Computed values

Al4Pt2Rh [C2/m]; DFT (r2SCAN); average volume per atom: 15.1 Å3/atom
RuPtNi2Al2 [P4mm]; r2SCAN+rVV10; average volume per atom: 12.5 Å3/atom
Li2O3Si [Cmc21]; DFT (r2SCAN); average volume per atom: 9.7 Å3/atom; vs experiment: volume = 9.83 Å³/atom (298 K, diffraction)
Ga4LaScZn8 [C2/m]; PET-OMat-S (machine-learned potential); average volume per atom: 17.7 Å3/atom
AgCaGe2 [P21/m]; DFT-PBEsol; average volume per atom: 20.7 Å3/atom
ZrTiO4 [P-421m]; LDA+U; average volume per atom: 11.4 Å3/atom
Hg4SSe3 [Cm]; DFT-PBEsol; average volume per atom: 28.0 Å3/atom
Al5As2P2Sb [Imm2]; DFT-PBEsol; average volume per atom: 23.0 Å3/atom
AlAs3Ga3P [P3m1]; PET-OMAD-S (machine-learned potential); average volume per atom: 22.1 Å3/atom
CdMg2S3SeZn [P4/mmm]; DFT-PBEsol; average volume per atom: 18.5 Å3/atom
LuO4P4Y3Zn4 [Pm]; DFT (r2SCAN); average volume per atom: 16.3 Å3/atom
Hf6CO2 [P-31m]; DFT (r2SCAN); average volume per atom: 15.6 Å3/atom
Pb5SSe2Te2 [Imm2]; DFT (r2SCAN); average volume per atom: 31.1 Å3/atom
LaYBiSc3O9 [Cm]; DFT (r2SCAN); average volume per atom: 13.3 Å3/atom
HfPd5Sc4 [P4/mmm]; DFT-PBEsol; average volume per atom: 17.5 Å3/atom
Th4PNAs2O2 [Pm]; DFT (r2SCAN) (remark: doubtful: this method may have relaxed the cell to another structure than the given one); average volume per atom: 22.6 Å3/atom
MnMoO6Te [P21212]; r2SCAN+rVV10 (remark: not the ground state); average volume per atom: 13.2 Å3/atom
Ag2Ir4Rh [Cmcm]; PET-OMat-S (machine-learned potential); average volume per atom: 15.3 Å3/atom
GaPt2SiY [P4/nmm]; PET-OMAD-S (machine-learned potential); average volume per atom: 17.3 Å3/atom
Cl4HfZr [Pm]; rVV10; average volume per atom: 21.8 Å3/atom
BaGePd [P213]; PET-OMat-S (machine-learned potential); average volume per atom: 27.2 Å3/atom
AuCsH3 [I4/mmm]; PET-MAD-S 1.6 (machine-learned potential); average volume per atom: 18.3 Å3/atom
rhombohedral LaFeO3 [R-3c]; DFT (r2SCAN); average volume per atom: 12.2 Å3/atom; vs experiment: LaFeO3 (Pnma): volume = 12.14 Å³/atom (275 K, diffraction)
Ni2Si4TaTi [Pmm2]; DFT (LDA); average volume per atom: 12.8 Å3/atom